DFT results

SevenNet-0 (machine-learned potential) gives rhombohedral magnesium zinc selenide Mg₆ZnSe₇ in #166 a C44 of 25.25 GPa, a ν_H of 0.322, an aggregate compressional wave velocity V_P of 4.889 km s⁻¹, a shear sound speed (polycrystalline) of 2.504 km s⁻¹ and a θ_D^el of 303.9 K.
SevenNet-l3i5 (machine-learned potential) gives TiBiFe2O6 in R3 a Voigt–Reuss–Hill shear modulus of 30.89 GPa, a VRH Young's modulus of 85.90 GPa, a C11 of 224.7 GPa, a C12 of 125.2 GPa, a C13 of 89.50 GPa and a C33 of 155.4 GPa.
GW (G0W0 from PBE) gives trigonal WSSe in #164 (under uniaxial strain of +1.5% in the [112̄0] direction) a calculated band gap of 1.12 eV. Experimentally, WSSe (P3m1) has an optical gap of 1.84 eV (film, 1 layer, photoluminescence band centre).
GFN1-xTB (tight binding) gives trigonal Mo₂S₃Se in #156 (remark: doubtful: it relaxed to a cell whose proportions differ from the given one's by over 8%) a volume per atom of 18.5 Å³ per atom.
PBEsol gives orthorhombic intermetallic MgSc₂V₂Cd in #65 (biaxially strained by +2.4% in the (001) plane) a cell length a of 3.881 Å, a unit cell dimension b of 14.33 Å, a lattice parameter c of 4.088 Å, a ρ of 4.798 g cm⁻³, a mean NN distance of 2.741 Å and a smallest first-neighbour distance of vanadium of 2.569 Å.
HSE06 gives a free-standing 2D crystal of zinc sulphide a calculated band gap of 3.83 eV.
HSE06@PBE gives monoclinic Sn₂SSe₃ in #10 (biaxially strained by +1.2% in the (001) plane) (remark: doubtful) a calculated minimum vertical band gap of 1.366 eV.
PBE gives PTaO4 in Cmmm a ρ of 6.690 g cm⁻³, a mean NN distance of 2.009 Å, a cell length a of 6.608 Å, a unit cell dimension b of 6.786 Å, a lattice parameter c of 3.055 Å and a mean bond length between the P site and its 6 nearest neighbours of 2.027 Å.